Calculated properties

At the DFT (LDA) level, delta-WC (uniaxial strain ∥ [1-100]: +2.4%) shows a volume of 10.3 Å³/atom. As measured, unstrained WC (P-6m2) has a volume of 10.38 Å³/atom (300 K, diffraction).

At the MACE-MPA-0 (machine-learned potential) level, Pb3SnSe2Te2 (Cmmm) shows an energy of formation of -0.44 eV/atom.

According to MN12-SX, MoMgBa2O6 (P4/mmm) (P4/mmm configuration, 67% heteroatomic pairs) has a computed band gap of 2.05 eV. As measured, MoMgBa2O6 (Fm-3m) has a band gap of 2.7 eV (powder, diffuse reflectance).

According to rVV10, C7H8N4Se (P21) has a computed band gap of 2.03 eV.

At the DFT-r2SCAN level, In2CuAg3 (Amm2) shows a density of states within about 0.2 eV of the Fermi level of 0.251 states/eV per atom.

According to DFT-PBEsol, CdCrO6I (P-31c) (opposite spins on successive (0001) layers) has a net moment of 0.00 μB/atom.

According to PET-MAD-S 1.6 (machine-learned potential), Cu3ClI2 (Imm2) has a lowest optical phonon at the zone centre (negative if imaginary) of 42.00 cm⁻¹.

At the BEEF-vdW level, HfTi4SiN2 (P-6m2) shows a volume of 13.6 Å³/atom.